{"compound": "GeSi4", "space_group": "R3m", "system": "(10-10) plane strained biaxially by +2%, remaining dimensions unchanged", "method": "GGA-PBEsol", "avg. NN distance rNN [Å]": 2.386, "distance from germanium to the closest atom in its first coordination shell [Å]": 2.400, "largest Ge–ligand distance in the first coordination shell [Å]": 2.443}
{"compound": "PbZnSSe", "space_group": "Amm2", "method": "rev-vdW-DF2", "volume [Å^3/atom]": 23.6}
{"compound": "HfTiSi2", "space_group": "P2_1/m", "system": "ε_[100] = -0.8%, uniaxial", "method": "optB88-vdW", "density of states within about 0.2 eV of the Fermi energy [states/eV per atom]": 0.282}
{"compound": "GeSiO4", "space_group": "P-6m2", "method": "LAK", "conduction-band effective mass [mₑ]": 0.53}
{"compound": "GeSnF2I2", "system": "2D sheet", "method": "HSE06 hybrid DFT", "remark": "doubtful", "ionization energy [eV]": 6.21}
{"compound": "Rb4TiPtBr12", "space_group": "P-3m1", "system": "(0001) plane strained biaxially by +1.6%", "method": "GGA-PBEsol", "remark": "doubtful", "directional harmonic mean hole mass ⟨1/mh*⟩⁻¹ [mₑ]": 1.347}
{"compound": "CaCu2PbSe4", "space_group": "I-4", "method": "MACE-MPA-0 (machine-learned potential)", "lowest Γ-point phonon frequency excluding acoustic modes (imaginary reported as negative) [cm-1]": 40.49}
{"compound": "cubic LaAlO3", "method": "HSE06 hybrid DFT", "theoretical minimum direct energy gap [eV]": 5.024, "experimental value": "LaAlO3 (R-3c): band gap 5.6 eV (single crystal, optical measurement)"}
{"compound": "TaZr2NbSi4", "space_group": "Pmmm", "method": "GGA-PBEsol", "density of states within about 0.2 eV of the Fermi energy [states/eV per atom]": 0.487}
{"compound": "SnZrS2", "space_group": "R-3m", "system": "under 0.5 GPa pressure", "method": "GGA-PBEsol", "density of states within about 0.2 eV of the Fermi energy [states/eV per atom]": 0.559, "⟨vF⟩ [10⁵ m/s]": 5.492}
{"compound": "KLaSn2O6", "space_group": "Amm2", "system": "+2% biaxial strain in the (010) plane", "method": "PET-OMat-S (machine-learned potential)", "volume [Å^3/atom]": 14.3}
{"compound": "YLuO3", "space_group": "P-3m1", "method": "GGA-PBEsol", "static relative permittivity": 19.2}
{"compound": "InGa2PBi2", "space_group": "I-4m2", "method": "rev-vdW-DF2", "density of states within about 0.2 eV of the Fermi energy [states/eV per atom]": 0.156}
{"compound": "Au3Cu3Sn2", "space_group": "P-6m2", "system": "(0001) plane strained biaxially by -1%", "method": "GGA-PBE", "density of states within about 0.2 eV of the Fermi energy [states/eV per atom]": 0.283, "⟨σ∥⟩ (tension positive) [GPa]": -0.505}
{"compound": "SbAlNP", "space_group": "P3m1", "method": "GGA-PBEsol", "volume [Å^3/atom]": 18.7}
{"compound": "Fe2Co3Ni3", "space_group": "Fmmm", "system": "-4.5% uniaxial strain along [010]", "method": "GGA-PBEsol", "unit-cell edge length a [Å]": 7.083, "b-axis length [Å]": 6.661, "unit-cell edge length c [Å]": 7.125, "volumetric mass density [g/cc]": 9.180, "avg. NN distance rNN [Å]": 2.431, "distance from iron to the closest atom in its first coordination shell [Å]": 2.431}
{"compound": "V3C2F", "space_group": "P-4m2", "system": "same cell size and shape as Ti3C2F", "method": "GGA-PBEsol", "theoretical band gap Eg [eV]": 0.00}
{"compound": "hexagonal Gd2O3", "space_group": "P-3m1", "system": "ε_[11-20] = -3%, uniaxial", "method": "r2SCAN meta-GGA", "directional harmonic mean hole mass ⟨1/mh*⟩⁻¹ [mₑ]": 1.032, "maximum site-projected spin moment [Bohr magnetons]": 6.750}
{"compound": "TiNbCN", "space_group": "Cm", "system": "(001) plane strained biaxially by +1.5%", "method": "GGA-PBEsol", "volume [Å^3/atom]": 10.4}
{"compound": "ZrTi7N8", "space_group": "C2/m", "method": "PET-OMat-S (machine-learned potential)", "heat of formation [eV/atom]": -1.76}
{"compound": "willemite-II Si3N4", "system": "(110) plane strained biaxially by -4.5%, remaining dimensions unchanged", "method": "PET-OMAD-S+D3(BJ) (machine-learned potential)", "E_strain [meV/atom]": 82.25, "⟨σ∥⟩ (tension positive) [GPa]": -33.62}
{"compound": "In3NPAs", "space_group": "P3m1", "method": "DFT-LDA", "bulk modulus B [GPa]": 76}
{"compound": "CdMg2ZnS3Se", "space_group": "Cm", "method": "LDA (VWN)", "theoretical band gap Eg [eV]": 1.83}
{"compound": "InBSbAs", "space_group": "R3m", "method": "GGA-PBEsol", "remark": "doubtful", "⟨vF⟩ [10⁵ m/s]": 11.14}
{"compound": "CdHgBe2S4", "space_group": "P3m1", "method": "r2SCAN meta-GGA", "directional harmonic mean hole mass ⟨1/mh*⟩⁻¹ [mₑ]": 0.625, "G_VRH [GPa]": 28.64, "isotropic Young's modulus in the Voigt–Reuss–Hill (VRH) scheme [GPa]": 75.55, "elastic constant C11 [GPa]": 94.09, "elastic constant C12 [GPa]": 46.61}
{"compound": "YScInN3", "space_group": "P3m1", "system": "(0001) plane strained biaxially by +3%, remaining dimensions unchanged", "method": "GGA-PBEsol", "theoretical minimum direct energy gap [eV]": 1.831}
{"compound": "SnSi3O8", "space_group": "P3m1", "method": "SevenNet-l3i5+D3(BJ) (machine-learned potential)", "volume [Å^3/atom]": 19.6}
{"compound": "AuAg2CuIn12", "space_group": "Pmm2", "system": "(100) plane strained biaxially by +1.6%", "method": "r2SCAN meta-GGA", "largest Au–ligand distance in the first coordination shell [Å]": 3.000, "strain perpendicular to the (100) plane [%]": -1.475}
{"compound": "Sr4AgCuO8", "space_group": "C2/m", "system": "(001) plane strained biaxially by -4.5%", "method": "MACE-MPA-0 (machine-learned potential)", "E_strain [meV/atom]": 40.02, "⟨σ∥⟩ (tension positive) [GPa]": -10.84}
{"compound": "Ti2PtPdSi2", "space_group": "Pmn21", "method": "r2SCAN meta-GGA", "volume [Å^3/atom]": 14.7}
{"compound": "BaLi2", "space_group": "P6/mmm", "method": "PET-OMat-S (machine-learned potential)", "lowest Γ-point phonon frequency excluding acoustic modes (imaginary reported as negative) [cm-1]": 158.2}
{"compound": "CoNiB", "space_group": "Ima2", "method": "r2SCAN meta-GGA", "density of states within about 0.2 eV of the Fermi energy [states/eV per atom]": 0.737, "spin polarization ratio near the Fermi energy [%]": -49.31, "maximum site-projected spin moment [Bohr magnetons]": 1.259}